Computed values

r2SCAN meta-GGA predicts that rhombohedral Bi2 Se3 Te1 Tl2 [R3m, #160] has an ε_inf of 17.20, a wavenumber of the lowest optical phonon at the Γ point of 26 cm-1 and a highest phonon frequency at Γ with the non-analytical term correction of 157 cm-1. r²SCAN with the coupling to phonons gives tetragonal Cu2 Li1 P2 [I4/mmm, #139] an electronic specific heat coefficient γ calculated with r2SCAN of 2.65 mJ/(mol K²). r²SCAN+rVV10 predicts that tetragonal B1 Co1 Sr1 [P4/nmm, #129] has a mean atomic volume of 19.2 Å³ per atom. HSE06 hybrid DFT predicts that trigonal Hf1 P2 Zn1 [P3m1, #156] has a net magnetization of 0.00 μB/atom. Experimentally, CrSbS3 (Pnma) has a band gap of 0.9 eV (resistivity against temperature). HSE06 hybrid DFT predicts that CrSbS3 [Pnma] has a calculated E_gap of 1.71 eV. r²SCAN+rVV10 gives LiSrP [Pnma] a net magnetization of 0.00 μB/atom. r²SCAN+rVV10 gives WO2F2 [Fmm2] a D_calc of 6.79 g/cm3 and a crystal binding energy relative to isolated atoms of 5.82 eV atom⁻¹. r²SCAN+rVV10 gives triclinic B4 Cs2 O7 [P-1, #2] a D_calc of 3.65 g/cm3, a decomposition energy (negative if stable) of 29 meV/atom and a crystal binding energy relative to isolated atoms of 6.16 eV atom⁻¹. r²SCAN, of the electrons alone, at long wavelengths predicts that hexagonal Cs1 Lu1 S2 [P63/mmc, #194] has a refractive index n of 2.171 and an optical birefringence of 0.118. r²SCAN with independent particles and HSE06's gap, at 589 nm predicts that VBO4 [I41/amd] has an index of refraction n for 589 nm light of 3.16. r2SCAN meta-GGA predicts that rhombohedral N2 Sc1 Ti1 [R-3m, #166] has an enthalpy of formation of -2.06 eV atom⁻¹. r²SCAN+rVV10 gives orthorhombic Ca1 Na1 O6 Ta2 [Amm2, #38] an enthalpy of formation of -2.99 eV atom⁻¹. r2SCAN meta-GGA predicts that hexagonal B1 Ba1 Ga1 O4 [P-6, #174] has an enthalpy of formation of -2.62 eV atom⁻¹. r²SCAN+rVV10 gives K2TlInTe4 [I-42m] (remark: without LO-TO splitting) a highest Γ-point phonon frequency of 174 cm-1. As measured, AgAlSe2 (I-42d) has a band gap of 2.55 eV (chalcopyrite) and a density of 5.07 g/cm³ (chalcopyrite, X-ray). HSE06 hybrid DFT gives chalcopyrite AgAlSe2 [I-42d] a calculated lowest direct bandgap of 2.30 eV, a D_calc of 4.90 g/cm3 and a decomposition energy (negative if stable) of -75 meV/atom. r2SCAN meta-GGA gives trigonal Pt2 Sb2 Sr1 Y1 [P-3m1, #164] a lowest principal value of ρ_e-ph at room temperature from the r2SCAN functional of 22.97 micro-ohm cm, a ρ_max/ρ_min over crystal directions in r2SCAN of 54.86, a phonon contribution to the resistivity at 77 K (Ziman formula, r2SCAN meta-GGA) of 7.27 micro-ohm cm, a r2SCAN relative temperature coefficient of the electron-phonon resistivity, d(ln ρ)/dT, at room temperature of 0.344 % per K, a Drude momentum relaxation time at room temperature calculated with r²SCAN of 11.9 fs and a Drude plasma frequency calculated with r2SCAN of 3.48 eV.